Sr3Ga10GeO20 (C2/m, No. 12) was studied in r²SCAN, where its mean atomic volume equals 13 Å3/atom. Within r²SCAN, Sc2AgSn (Fm-3m, No. 225) is found to have a Sc 3d electron count per atom (filled states) of 1.9, an occupied Sc 3d band centre relative to EF of -1.78 eV, an Ag 4d electron count per atom (filled states) of 9.8, an occupied Ag 4d band centre relative to EF of -5.42 eV, a Sn 5s electron count per atom (filled states) of 1.4 and an occupied Sn 5s band centre relative to EF of -8.15 eV. Within r²SCAN+rVV10, CuC5O2N2H3Br (Pmc2_1, No. 26) is found to have a mean atomic volume of 12 Å3/atom. In the lab, it shows a volume of 12.54 Å³/atom (293 K, diffraction). Within r²SCAN+SOC, Ag3TaF8 (C2/c, No. 15) is found to have a spin splitting of the valence band of 0.00 meV, a spin-splitting parameter α of the valence band of 0.00 eV Å, a spin-orbit-induced spin splitting in the conduction band of 0.00 meV and a spin-splitting coefficient αCB of 0.00 eV Å.